DFT results

[DFT (PBEsol)] GaFeO3 in R-3, -3% uniaxial strain along [1-100]: c-axis length = 13.66 Å, ρ_calc = 5.884 g/cm3, mean nearest-neighbour distance = 1.917 Å, distance from gallium to the closest atom in its first coordination shell = 1.921 Å, largest Ga–ligand distance in the first coordination shell = 2.086 Å, mean ε_trans = 1.054 %; vs observed: unstrained GaFeO3 (phase not stated): density = 5.53 g/cm³ (Ga(2-x)Fe(x)O3 with x about 1, orthorhombic)
[DFT (PBE)] Ni2AlSb in P4mm, no. 99, (100)-plane biaxial strain: +1.5%: c-axis length = 5.194 Å, ρ_calc = 7.331 g/cm3, mean nearest-neighbour distance = 2.486 Å, distance from aluminum to the closest atom in its first coordination shell = 2.412 Å, largest Al–ligand distance in the first coordination shell = 3.008 Å, strain along the (100) plane normal = -2.539 %
[DFT (PBEsol)] Chevrel-phase Mo6SnS8, (10-10)-plane biaxial strain: +0.8%: c-axis length = 11.43 Å, ρ_calc = 5.831 g/cm3, mean nearest-neighbour distance = 2.422 Å, distance from molybdenum to the closest atom in its first coordination shell = 2.379 Å, largest Mo–ligand distance in the first coordination shell = 2.757 Å, strain along the (10-10) plane normal = -0.911 %; vs observed: unstrained Mo6SnS8 (R-3): a = 9.174, c = 11.367 Å (powder, diffraction)
[DFT (PBE)] ZrTi6N7 in R-3m, -0.75% uniaxial strain along [1-100]: c-axis length = 52.28 Å, ρ_calc = 5.705 g/cm3, mean nearest-neighbour distance = 2.131 Å, distance from zirconium to the closest atom in its first coordination shell = 2.252 Å, largest Zr–ligand distance in the first coordination shell = 2.256 Å, mean ε_trans = 0.190 %
[DFT (PBEsol)] BaAg2As2 in I4/mmm, no. 139, +1.5% [100] uniaxial strain: c-axis length = 11.13 Å, ρ_calc = 7.330 g/cm3, mean nearest-neighbour distance = 2.816 Å, distance from arsenic to the closest atom in its first coordination shell = 2.621 Å, largest As–ligand distance in the first coordination shell = 2.709 Å, mean ε_trans = -0.443 %; vs observed: unstrained BaAg2As2 (I4/mmm): a = 4.603, c = 10.867 Å (295 K, diffraction)
[DFT (PBEsol)] BaAg2S2 in P-3m1, no. 164, (10-10)-plane biaxial strain: +1.5%: c-axis length = 7.256 Å, ρ_calc = 5.911 g/cm3, mean nearest-neighbour distance = 2.716 Å, distance from sulfur to the closest atom in its first coordination shell = 2.616 Å, largest S–ligand distance in the first coordination shell = 2.651 Å, strain along the (10-10) plane normal = -1.269 %; vs observed: unstrained BaAg2S2 (P-3m1): a = 4.386, c = 7.194 Å (X-ray diffraction)
[DFT (PBEsol)] Ba2TiSnO6 in P4/mmm, +0.8% biaxial strain in the (100) plane: c-axis length = 8.162 Å, ρ_calc = 6.588 g/cm3, mean nearest-neighbour distance = 2.171 Å, distance from tin to the closest atom in its first coordination shell = 2.023 Å, largest Sn–ligand distance in the first coordination shell = 2.121 Å, strain along the (100) plane normal = -0.520 %
[r2SCAN meta-GGA] RbLaS2 in R-3m, no. 166, (10-10)-plane biaxial strain: -1.2%: c-axis length = 22.69 Å, ρ_calc = 3.940 g/cm3, mean nearest-neighbour distance = 3.021 Å, distance from lanthanum to the closest atom in its first coordination shell = 2.909 Å, largest La–ligand distance in the first coordination shell = 2.925 Å, strain along the (10-10) plane normal = 0.784 %; vs observed: unstrained RbLaS2 (R-3m): c = 22.93 Å (X-ray diffraction)
[DFT (PBEsol)] ordered Cd0.2Zn0.8Se in I-4m2, no. 119, (100)-plane biaxial strain: -3%: c-axis length = 27.92 Å, ρ_calc = 5.624 g/cm3, mean nearest-neighbour distance = 2.430 Å, distance from selenium to the closest atom in its first coordination shell = 2.407 Å, largest Se–ligand distance in the first coordination shell = 2.588 Å, strain along the (100) plane normal = 2.717 %
[DFT-LDA] Cd2Sn2SSe3 in R3m, no. 160, (10-10)-plane biaxial strain: +1%: c-axis length = 39.33 Å, ρ_calc = 6.510 g/cm3, mean nearest-neighbour distance = 2.796 Å, distance from cadmium to the closest atom in its first coordination shell = 2.705 Å, largest Cd–ligand distance in the first coordination shell = 2.834 Å, strain along the (10-10) plane normal = -1.159 %
[DFT (PBE)] Sc2V2GeSi in P4mm, no. 99, -2% [100] uniaxial strain: c-axis length = 7.202 Å, ρ_calc = 4.783 g/cm3, mean nearest-neighbour distance = 2.631 Å, distance from germanium to the closest atom in its first coordination shell = 2.608 Å, largest Ge–ligand distance in the first coordination shell = 2.913 Å, mean ε_trans = 0.998 %
[r2SCAN meta-GGA] HfW2MoN4 in P-3m1, no. 164, (10-10)-plane biaxial strain: +3%: c-axis length = 11.95 Å, ρ_calc = 13.35 g/cm3, mean nearest-neighbour distance = 2.219 Å, distance from hafnium to the closest atom in its first coordination shell = 2.294 Å, largest Hf–ligand distance in the first coordination shell = 2.317 Å, strain along the (10-10) plane normal = -2.055 %
[DFT (PBEsol)] ordered Al0.75In0.25 in I4/mmm, no. 139, (001)-plane biaxial strain: -2% (remark: doubtful: the k-mesh, or the interpolation on it, may be too coarse): c-axis length = 8.632 Å, ρ_calc = 4.381 g/cm3, mean nearest-neighbour distance = 2.932 Å, distance from aluminum to the closest atom in its first coordination shell = 2.932 Å, largest Al–ligand distance in the first coordination shell = 2.992 Å, strain along the (001) plane normal = 3.647 %
[DFT (PBEsol)] Hf5Nb3C8 in P4/mmm, no. 123, (100)-plane biaxial strain: -1.5%: c-axis length = 17.91 Å, ρ_calc = 11.45 g/cm3, mean nearest-neighbour distance = 2.222 Å, distance from niobium to the closest atom in its first coordination shell = 2.179 Å, largest Nb–ligand distance in the first coordination shell = 2.266 Å, strain along the (100) plane normal = 0.861 %
[DFT (PBEsol)] ordered W0.5Mo0.5O3 in P4mm, no. 99, (001)-plane biaxial strain: -2.4% (remark: doubtful): c-axis length = 4.081 Å, distance from molybdenum to the closest atom in its first coordination shell = 1.707 Å, strain along the (001) plane normal = 2.976 %
[DFT (PBE)] Hf3ZrO8 in I-42m, +3% biaxial strain in the (100) plane: c-axis length = 10.82 Å, ρ_calc = 8.734 g/cm3, mean nearest-neighbour distance = 2.072 Å, distance from zirconium to the closest atom in its first coordination shell = 2.082 Å, largest Zr–ligand distance in the first coordination shell = 2.082 Å, strain along the (100) plane normal = -1.028 %
[DFT (PBEsol)] HfZr2V2N5 in R-3m, no. 166, (11-20)-plane biaxial strain: +1.5%: c-axis length = 37.67 Å, ρ_calc = 8.357 g/cm3, mean nearest-neighbour distance = 2.160 Å, distance from vanadium to the closest atom in its first coordination shell = 2.091 Å, largest V–ligand distance in the first coordination shell = 2.203 Å, strain along the (11-20) plane normal = -1.117 %
[PBE+D3(BJ)] Cu2PI in P3m1, no. 156 (remark: doubtful): c-axis length = 6.961 Å
[DFT (PBE)] ordered Si0.5Ge0.25Sn0.25 in R3m, no. 160, (10-10)-plane biaxial strain: +3%: c-axis length = 20.95 Å, ρ_calc = 3.973 g/cm3, mean nearest-neighbour distance = 2.507 Å, distance from germanium to the closest atom in its first coordination shell = 2.472 Å, largest Ge–ligand distance in the first coordination shell = 2.627 Å, strain along the (10-10) plane normal = -1.765 %
[DFT (PBE)] hcp Cd in P63/mmc, +1% biaxial strain in the (0001) plane (remark: doubtful): c-axis length = 5.625 Å, largest Cd–ligand distance in the first coordination shell = 3.323 Å, strain along the (0001) plane normal = -1.187 %; vs observed: unstrained Cd (hcp, P63/mmc): a = 2.98, c = 5.62 Å (298 K)
[r2SCAN meta-GGA] PtCoO2 delafossite, -1.5% [11-20] uniaxial strain: c-axis length = 17.88 Å, ρ_calc = 11.64 g/cm3, mean nearest-neighbour distance = 1.919 Å, distance from platinum to the closest atom in its first coordination shell = 2.004 Å, largest Pt–ligand distance in the first coordination shell = 2.004 Å, mean ε_trans = 0.393 %; vs observed: unstrained PtCoO2 (delafossite 3R, R-3m): c = 17.808 Å (300 K, hexagonal setting, x-ray diffraction)
[DFT (PBEsol)] barium hydride chloride (BaHCl) in P63/mmc, no. 194 (remark: doubtful): c-axis length = 7.948 Å
[DFT (PBE)] CrMoN2 in P-3m1, no. 164, (10-10)-plane biaxial strain: -0.5% (remark: doubtful): c-axis length = 5.371 Å, ρ_calc = 8.042 g/cm3, mean nearest-neighbour distance = 2.068 Å, distance from nitrogen to the closest atom in its first coordination shell = 2.037 Å, largest N–ligand distance in the first coordination shell = 2.164 Å, strain along the (10-10) plane normal = 0.339 %
[DFT-LDA] Sr2TiMnO6 in P4/mmm, +1% uniaxial strain along [100] (remark: not the ground state): c-axis length = 7.550 Å, ρ_calc = 5.609 g/cm3, mean nearest-neighbour distance = 2.038 Å, distance from titanium to the closest atom in its first coordination shell = 1.903 Å, largest Ti–ligand distance in the first coordination shell = 1.934 Å, mean ε_trans = -0.233 %